compound; symmetry; system; functional; remark; result; experiment
In6As5Sb; C2, no. 5; neutral antimony-on-indium antisite (SbIn) (site 2 of 3), simulation box of 36 atoms; HSE06 hybrid DFT; -; calculated energy of the lowest unoccupied state relative to the highest occupied state 0.000 eV; -
MgCd2ZnSe4; P3m1, no. 156; (11-20) surface plane, 8.4 Å slab; DFT (PBEsol); -; surface formation energy 0.32 J/m^2; -
Mn3B4; C2/m; -; r2SCAN meta-GGA; -; magnetic moment 1.00 Bohr magnetons per atom; -
Ca5Ag3; Fmmm; neutral Ag interstitial, 32-atom cell; r2SCAN meta-GGA; -; near-Fermi-level density of states (DOS, window half-width ≈ 0.4 eV) 0.628 states/eV per atom; -
Cs4Cu3NiAs4; P1, no. 1; -; r2SCAN+rVV10; -; "near-Fermi-level density of states (DOS, window half-width ≈ 0.4 eV) 0.497 states/eV per atom; spin polarization near EF -24.70 %; largest atomic spin magnetic moment 0.574 μB"; -
Ca3MgIn12; P4/mmm, no. 123; neutral calcium vacancy defect (VCa) (site 1 of 2), simulation box of 32 atoms; DFT-LDA; -; near-Fermi-level density of states (DOS, window half-width ≈ 0.4 eV) 0.513 states/eV per atom; -
TiAu2Zn2; Cmcm; (110) surface, 8.2 Å film; r2SCAN meta-GGA; -; vacuum work function 4.28 eV; -
KSrBr3; Cmcm, no. 63; (110) surface plane, 12.6 Å slab; r2SCAN meta-GGA; -; EA 2.09 eV; -
BaAlP2O8; P-3m1, no. 164; neutral phosphorus vacancy defect (VP), 36-atom supercell, elemental reference states; MACE-MPA-0 (machine-learned potential); -; formation energy 12.59 eV; -
Ca2PtAuN; P4/mmm, no. 123; neutral platinum-on-gold antisite (PtAu), 30-atom supercell, elemental reference states; PET-MAD-S 1.6 (machine-learned potential); -; formation energy -0.07 eV; -
rock-salt CaO; Fm-3m; Sb substituting for Ca, 1 in 16; HSE06 hybrid DFT; doubtful: a missing or small moment may come from starting with too little spin, or none; "calculated largest eigenvalue gap in the neighborhood of the Fermi level 3.957 eV; calculated energy of the lowest unoccupied state relative to the highest occupied state 0.000 eV"; undoped CaO (rock-salt, Fm-3m): band gap = 7.09 eV
Mn5FeNi4; P4/m; -; PET-OMat-S (machine-learned potential); -; atomic volume 12.2 Å^3/atom; -
Sc3RuCoAlGa3; P-6, no. 174; -; r2SCAN meta-GGA; -; "ρ 5.948 g cm⁻³; mean distance to the closest neighbouring atom 2.613 Å; lattice parameter along the a axis 7.287 Å; unit-cell parameter c 3.224 Å; average nearest-neighbor distance around Ga (CN = 4) 2.623 Å; average nearest-neighbor distance around Al (CN = 4) 2.704 Å"; -
Cs6Fe2O5; Cm, no. 8; substitutional barium on the cesium site (BaCs) (18-fold site), 1 in every 12 substituted; HSE06 hybrid DFT; -; "calculated largest eigenvalue gap in the neighborhood of the Fermi level 2.582 eV; calculated energy of the lowest unoccupied state relative to the highest occupied state 0.000 eV"; -
Mg6Sn5Bi; C2/m, no. 12; substitutional zinc on the tin site (ZnSn) (site 3 of 3), 1 in every 10 substituted; r2SCAN meta-GGA; -; substitution energy 0.12 eV; -
AuInSb; P3m1, no. 156; (11-20) surface plane, 10.1 Å slab; DFT-LDA; -; near-Fermi-level density of states (DOS, window half-width ≈ 0.2 eV) 0.520 states/eV per atom; -
Mo2S3Se; R3m, no. 160; -; HSEsol; -; "calculated largest eigenvalue gap in the neighborhood of the Fermi level 0.602 eV; calculated energy of the lowest unoccupied state relative to the highest occupied state 0.602 eV"; Mo2S3Se (alloy, P63/mmc): optical gap = 1.79 eV (1 layer, photoluminescence)
Ge3Si; I-42d, no. 122; (110) surface plane, 4.0 Å layer with hydrogen surface passivation; r2SCAN meta-GGA; -; EA 2.70 eV; -
LiNbSe3; R-3, no. 148; -; MACE-MPA-0 (machine-learned potential); -; "G_Hill 11.94 GPa; E_VRH 30.56 GPa; elastic constant C11 34.88 GPa; elastic constant C12 10.86 GPa; elastic constant C13 18.85 GPa; elastic constant C33 48.28 GPa"; -
HfPd2Au6; -; (100) film, about 12 Å thick (on the ordered crystal's own axes), with Ag for the outermost Au; HSEsol; -; near-Fermi-level density of states (DOS, window half-width ≈ 0.2 eV) 0.339 states/eV per atom; -
CaHfAg2Sb4; P4mm; neutral Sb vacancy (next to 2 Ca, 2 Hf and 6 Sb), 32-atom cell, from the pure elements; PET-OMat-S (machine-learned potential); -; formation energy 0.42 eV; -
Mg2Cd3STe4; Cm, no. 8; substitutional gold on the magnesium site (AuMg), 1 in every 6 substituted; r2SCAN meta-GGA; -; "calculated largest eigenvalue gap in the neighborhood of the Fermi level 1.188 eV; calculated energy of the lowest unoccupied state relative to the highest occupied state 0.000 eV"; -
Ti3Al2; R-3m, no. 166; substitutional hafnium on the titanium site (HfTi) (next to 7 Al and 7 Ti), 1 in every 21 substituted; r2SCAN meta-GGA; -; substitution energy 0.28 eV; -
ZrPtPd2; P4/mmm, no. 123; neutral palladium-on-zirconium antisite (PdZr), simulation box of 32 atoms; DFT (PBEsol); doubtful: the average over energy may be far from the value at the Fermi level itself, and can even change the other way; near-Fermi-level density of states (DOS, window half-width ≈ 0.4 eV) 0.450 states/eV per atom; -
La2PtCu3Al4; P-4m2, no. 115; -; r2SCAN meta-GGA; -; near-Fermi-level density of states (DOS, window half-width ≈ 0.4 eV) 0.604 states/eV per atom; -
PtAg3Zn4; P4/mmm; (110) surface, 10.2 Å film; r2SCAN+SOC; doubtful: it includes the strain energy of another functional's geometry; surface formation energy 1.19 J/m^2; -
MgHg2Zn2Se5; I-4m2, no. 119; -; HISS; -; conduction-band effective mass 0.12 m0; -
Rh3Ge2; P-3m1; neutral H interstitial, 30-atom cell, Ge-rich; r2SCAN+SOC; doubtful: it includes the strain energy of another functional's geometry; formation energy 0.50 eV; -
TiSn3S4Se4; C2, no. 5; neutral copper in an interstitial position (Cu_i), 24-atom supercell, elemental reference states; SevenNet-0 (machine-learned potential); -; formation energy -0.41 eV; -
Au8Ag3Al2; Cmmm; (010) surface, 14.9 Å film; HSE12; doubtful: it includes the strain energy of another functional's geometry; surface formation energy 1.07 J/m^2; -
Si6C5Ge; Pm, no. 6; substitutional boron on the carbon site (BC) (site 3 of 5), 1 in every 10 substituted; HSE06 hybrid DFT; -; near-Fermi-level density of states (DOS, window half-width ≈ 0.4 eV) 0.024 states/eV per atom; -
ScAgTiS4; Imma, no. 74; -; r2SCAN meta-GGA; -; atomic volume 20.6 Å^3/atom; -